Calculated properties

| crystal | space group | case | functional | theoretical band gap [eV] | expt. |
|---|---|---|---|---|---|
| C15 YCo2 | - | (111) biaxial strain, ε∥ = +1.6%, ε⊥ = 0 | PBEsol+DMFT | 0.0 | unstrained YCo2 (Fd-3m): band gap 0 eV (a metal, no gap) |
| ordered Cd0.25Hg0.75S | Fmm2, orthorhombic | - | HSE06 | 0.8 | - |
| TaNiSi2 | Cmcm, orthorhombic | constrained to the ZrNiSi2 lattice | optB86b-vdW | 0.0 | - |
| ordered In0.8Ga0.2Sb | I-4, tetragonal | - | LDA | 0.0 | In0.8Ga0.2Sb (alloy, F-43m): band gap 0.23 eV (polycrystal, 300 K, electrical and optical) |
| RhC6N6H3 | P-31m, trigonal | constrained to the CoC6N6H3 lattice | optB88-vdW+U | 5.8 | - |
| SrTiP2O8 | P-3m1, trigonal | - | HSE06 | 4.0 | SrTiP2O8 (phase not stated): optical gap 3.6 eV (UV absorption edge, UV-Vis absorption) |
| MgSnSi2O6 | R3, rhombohedral | R3 configuration, 100% heteroatomic pairs | rev-vdW-DF2 | 2.8 | - |
| K3BSb2 | C2/c, monoclinic | - | TASK | 2.2 | - |